Calculated properties

- ScMn2AlC (P4/mmm, #123), spins alternating (100) planes: LDA (remark: doubtful: it includes the strain energy of another functional's geometry) total energy relative to the ferromagnetically initialized calculation 42.15 meV per Mn atom
- LuCoGa5 (P4/mmm, #123), -3% uniaxial strain along [001]: PBE density of electronic states g(E) within roughly 0.2 eV on either side of the Fermi level 0.313 states/eV per atom, E_strain 6.823 meV/atom, longitudinal stress in uniaxial tension (+) or compression (−) -4.264 GPa
- Hf4CN3 (C2/m, #12), started as C2/m (form 2): PET-MAD-S 1.6 (machine-learned potential) volume 12 Å^3/atom
- LaRu2Ge2 (I4/mmm, #139): PBE density of electronic states g(E) within roughly 0.2 eV on either side of the Fermi level 0.462 states/eV per atom
- PtNi3SiGe3 (Pm, #6): SevenNet-0 (machine-learned potential) B0 139 GPa
- GeSSe, sheet, +2.4% uniaxial strain in its plane, at right angles to a shortest lattice vector: PBE calculated bandgap 0.0 eV
- W6C5 (C2/m), +1.5% uniaxial strain along [100]: SevenNet-0 (machine-learned potential) volume 11 Å^3/atom
- Y3Sc3GaN7 (R3m): PET-OMat-S (machine-learned potential) volume 13 Å^3/atom
- ZrNbCN (P4/mmm), +1.2% biaxial strain in the (001) plane: LDA density of electronic states g(E) within roughly 0.2 eV on either side of the Fermi level 0.364 states/eV per atom, mean Fermi speed 7.823 10⁵ m/s
- monoclinic hafnium dioxide: HSE06@PBE calculated minimum direct band gap 5.838 eV [observed: smallest direct gap 5.61 eV (monoclinic, powder, 300 K, diffuse reflectance)]
- NbMoWTiO8 (Pm, #6): AM05 density of electronic states g(E) within roughly 0.4 eV on either side of the Fermi level 0.494 states/eV per atom
- LuHfNbAl (Pmm2, #25): PET-OMat-S (machine-learned potential) lowest Γ-point phonon frequency excluding acoustic modes (imaginary reported as negative) 60.21 cm^-1